CsTlHgBr4 [P21/m] by r2SCAN+rVV10 → average net Bader charge per Cs atom 0.86 e, average net Bader charge per Tl atom 0.70 e, average net Bader charge per Hg atom 0.65 e, average net Bader charge per Br atom -0.55 e
F18O8Pb7V4 [P2_1/c, no. 14] by DFT (r2SCAN) → average volume of lead atoms by Bader partitioning 20.2 Å3, average volume of vanadium atoms by Bader partitioning 6.4 Å3, average volume of oxygen atoms by Bader partitioning 14.0 Å3, average volume of fluorine atoms by Bader partitioning 13.0 Å3
La8MgZn2 [C2/m] by DFT (r2SCAN) → average net Bader charge per La atom 0.44 e, average net Bader charge per Mg atom -0.73 e, average net Bader charge per Zn atom -1.39 e
Co3Nb2Ru3 [Pmmm, no. 47] by DFT (r2SCAN) (remark: metallic, and in good metals electrons carry most of the heat) → Pugh's ratio B/G 1.88, vl 6.03 km/s, shear sound velocity 3.36 km/s, mean sound speed 3.75 km/s, Debye temperature (ΘD) 468 K, minimal lattice thermal conductivity (k_min) 1.3 W m⁻¹ K⁻¹
Pd3RhZr4 [Pm, no. 6] by DFT (r2SCAN) → shear modulus μ 34.3 GPa, Young's modulus E 95.6 GPa, Poisson's ratio 0.39, density 8.70 g/cm^3, hydrostatic bulk modulus 142 GPa, universal elastic anisotropy index 1.4
C2LaRh [Amm2, no. 38] by DFT (r2SCAN) → DOS at EF 0.15 per eV per atom
Gd6O12Tc [R-3, no. 148] by DFT (r2SCAN) → number of 5d electrons per gadolinium atom in filled states 1.2, gadolinium 5d band centre (filled states only, valence band top at zero) -3.28 eV, number of 4f electrons per gadolinium atom in filled states 7.1, gadolinium 4f band centre (filled states only, valence band top at zero) -2.98 eV, number of 4d electrons per technetium atom in filled states 4.3, technetium 4d band centre (filled states only, valence band top at zero) -5.18 eV
FeSc3Si3 [C2/m, no. 12] by DFT (r2SCAN) → average net Bader charge per Sc atom 1.50 e, average net Bader charge per Fe atom -0.58 e, average net Bader charge per Si atom -1.31 e
AcClTe [Pnma, no. 62] by r2SCAN+rVV10 → average electron effective mass 0.44 m_0
CoPt [C2/m, no. 12] by DFT (r2SCAN) → local magnetic moment on Co 2.16 μ_B, local magnetic moment on Pt 0.42 μ_B [expt.: CoPt (P4/mmm): ordered moment = 1.7 μB (powder, for Co, neutron diffraction), ordered moment = 0.3 μB (for Pt)]
F7HfY [P2_1, no. 4] by DFT (r2SCAN) → ΔEf -4.25 eV per atom
Sc6Ag2CO [Fm-3m] by DFT (r2SCAN) → partial DOS of Sc 3d states at EF per eV and Sc atom 0.89, partial DOS of Ag 4d states at EF per eV and Ag atom 0.067, partial DOS of C 2p states at EF per eV and C atom 0.029, partial DOS of O 2p states at EF per eV and O atom 0.015
AuCaGe2Pt [P4/nmm, no. 129] by DFT (r2SCAN) → density of states at the Fermi level with spin-orbit coupling 0.38 per eV per atom
Hf2PPt [P2_1/m, no. 11] by DFT (r2SCAN) → elastic constant C46 15.2 GPa
AlOs2V2 [I4/mmm, no. 139] by DFT (r2SCAN) → ε2 at 3 eV excluding the intraband (Drude) term 38, ε2 at 5 eV excluding the intraband (Drude) term 13
Li4Mg2HgTl [P-4m2] by DFT (r2SCAN) → density of states at the Fermi level with spin-orbit coupling 0.30 per eV per atom
Ga5U3 [Cmcm, no. 63] by DFT (r2SCAN) → distance between nearest gallium atoms 2.65 Å, distance between the nearest uranium and gallium atoms 2.98 Å
Sc3AlGe2 [Immm] by DFT (r2SCAN) → ρλ product along the least favorable axis 37.4 ×10⁻¹⁶ Ω m²
C19H12F6O [Pc, no. 7] by r2SCAN+rVV10 → energy above the convex hull 256 meV per atom, cohesive energy Ec 5.21 eV per atom, density 1.65 g/cm^3
CKO7PV [P2_1, no. 4] by r2SCAN+U → distance between the nearest carbon and oxygen atoms 1.22 Å, distance between the nearest phosphorus and oxygen atoms 1.51 Å, distance between the nearest vanadium and oxygen atoms 1.83 Å, distance between the nearest potassium and oxygen atoms 2.81 Å
GdO24Y15 [C2, no. 5] by DFT (r2SCAN) → net magnetic moment μ 0.17 Bohr magnetons per atom
Zr3Co3Ge3H2 [P-62m] by DFT (r2SCAN) → plasma frequency 1.19 eV, root-mean-square Fermi velocity 1.23 ×10⁵ m/s, electrical resistivity times electron MFP 46.1 ×10⁻¹⁶ Ω m², minimum plasma energy ħω_p 1.04 eV, highest plasma frequency ωp in any direction 1.44 eV, resistivity–mean free path product along the best axis 36.5 ×10⁻¹⁶ Ω m²
Bi4Nb5 [I4/m, no. 87] by DFT (r2SCAN) → real relative permittivity (n² − k²) at 633 nm 3.2, imaginary permittivity ε″ at 633 nm 21
CsIn4Br5 [I4/mmm] by r2SCAN+rVV10 → average net Bader charge per Cs atom 0.82 e, average net Bader charge per In atom 0.72 e, average net Bader charge per Br atom -0.74 e
AgIn6Mg5 [Immm, no. 71] by DFT (r2SCAN) → partial DOS of Ag 4d states at EF per eV and Ag atom 0.056, partial DOS of In 5s states at EF per eV and In atom 0.10, partial DOS of In 5p states at EF per eV and In atom 0.42
O6SbScZn2 [R3, no. 146] by DFT (r2SCAN) → Pugh's ratio B/G 2.25, vl 7.14 km/s, shear sound velocity 3.77 km/s, mean sound speed 4.22 km/s, Debye temperature (ΘD) 563 K, minimal lattice thermal conductivity (k_min) 1.6 W m⁻¹ K⁻¹
NRuY3 [Cmcm, no. 63] by DFT (r2SCAN) → fractional change in magnetic moment per fractional change in volume 1.25, hydrostatic bulk modulus 102 GPa
Au3Mn2Pd3 [Immm, no. 71] by DFT (r2SCAN) → DOS at EF 0.25 per eV per atom
PdSn2Ti8 [C2/m, no. 12] by DFT (r2SCAN) → fractional change in magnetic moment per fractional change in volume 2.12, hydrostatic bulk modulus 115 GPa
ordered Sr0.75Ca0.25Al2 [R3m, no. 160] by DFT (r2SCAN) → CIELAB lightness L* 79, a* 7, colour coordinate b* -3, CIELAB chroma 7
ClH3Na4 [R-3m, no. 166] by DFT (r2SCAN) → average net Bader charge per Na atom 0.84 e, average net Bader charge per H atom -0.83 e, average net Bader charge per Cl atom -0.88 e
ZrCu2 [P6/mmm] by DFT (r2SCAN) → elastic constant C11 234 GPa, elastic constant C12 113 GPa, elastic constant C13 91.3 GPa, elastic constant C33 158 GPa, elastic constant C44 50.5 GPa